{"formula": "zinc tin oxide ZnSnO2", "sg": "Imma", "xc": "PBEsol", "V/N [A^3/atom]": 16.8}
{"formula": "zinc-blende InSb", "sg": "F-43m", "xc": "r2SCAN", "V/N [A^3/atom]": 35.3, "observed": "volume = 33.98 Å³/atom (diffraction)"}
{"formula": "aluminum indium nitride AlInN2", "sg": "R-3m", "case": "uniaxial strain ε = +0.75% along [0001]", "xc": "SCAN", "V/N [A^3/atom]": 10.4}
{"formula": "HfSi2O6", "sg": "C222", "xc": "PET-OMat-S (machine-learned potential)", "V/N [A^3/atom]": 17.2}
{"formula": "CrB-type CaSi", "xc": "LDA", "V/N [A^3/atom]": 22.2, "observed": "volume = 24.22 Å³/atom (diffraction)"}
{"formula": "CdZrCSe", "sg": "P3m1", "case": "uniaxial strain ε = -2% along [0001]", "xc": "PBE+D2", "V/N [A^3/atom]": 21.8}
{"formula": "calcium nitride CaN2", "sg": "I4/mmm", "xc": "r2SCAN", "V/N [A^3/atom]": 12.7}
{"formula": "CuZr", "sg": "Pm-3m", "xc": "EAM (force field)", "V/N [A^3/atom]": 16.2}
{"formula": "2H delafossite AlCuO2", "xc": "rigid-ion Morse (force field)", "V/N [A^3/atom]": 9.8, "observed": "volume = 9.99 Å³/atom (diffraction)"}
{"formula": "Tl2Ga2S3Se", "sg": "Pm", "xc": "PET-MAD-S 1.6 (machine-learned potential)", "V/N [A^3/atom]": 24.2}
{"formula": "cadmium zinc sulfide CdZnS2", "sg": "P-4m2", "xc": "AM05", "V/N [A^3/atom]": 22.4}
{"formula": "Al2B3N5", "sg": "R3m", "xc": "PBEsol", "V/N [A^3/atom]": 7.7}
{"formula": "PbAs2S4", "sg": "Pnma", "case": "at a pressure of 6 GPa", "xc": "PET-MAD-S 1.6 (machine-learned potential)", "V/N [A^3/atom]": 20.1, "observed": "PbAs2S4 (Pnma) at ambient pressure: volume = 23.16 Å³/atom (diffraction)"}
{"formula": "Ti4NbN5", "sg": "R-3m", "xc": "SevenNet-0 (machine-learned potential)", "V/N [A^3/atom]": 9.9}
{"formula": "Zn2AsI", "sg": "P-6m2", "case": "at a pressure of 0.5 GPa", "xc": "PBE", "V/N [A^3/atom]": 23.0}
{"formula": "Cu", "sg": "Cmcm", "xc": "PBE", "V/N [A^3/atom]": 12.6, "observed": "Cu (Fm-3m): volume = 11.79 Å³/atom (293 K, diffraction)"}
{"formula": "intermetallic LaZn5", "sg": "P6/mmm", "xc": "rSCAN", "V/N [A^3/atom]": 17.7, "observed": "volume = 18.36 Å³/atom (296 K, diffraction)"}
{"formula": "In3GaTe2Se2", "sg": "F222", "case": "+1.5% equibiaxial strain in (100)", "xc": "PBE", "V/N [A^3/atom]": 30.8}
{"formula": "magnesium vanadium oxide MgV2O4", "sg": "I4_1/amd", "case": "+0.5% equibiaxial strain in (001)", "xc": "PBEsol", "V/N [A^3/atom]": 10.3, "observed": "unstrained MgV2O4 (Fd-3m): volume = 10.66 Å³/atom (diffraction)"}
{"formula": "Cd2TeS", "sg": "Cm", "xc": "PET-OMat-S (machine-learned potential)", "V/N [A^3/atom]": 30.9}
{"formula": "zirconium titanium nickel silicide Zr2TiNiSi4", "sg": "Pm", "case": "uniaxial strain ε = -1% along [010]", "xc": "PBE", "V/N [A^3/atom]": 15.6}
{"formula": "Ga3B3N5Sb", "sg": "P3m1", "xc": "rev-vdW-DF2", "V/N [A^3/atom]": 10.7}
{"formula": "vanadium chromium fluoride VCr3F12", "sg": "I4/mmm", "xc": "PBE+U", "V/N [A^3/atom]": 14.8}
{"formula": "hcp Re", "xc": "r2SCAN", "V/N [A^3/atom]": 14.7, "observed": "volume = 14.71 Å³/atom (diffraction)"}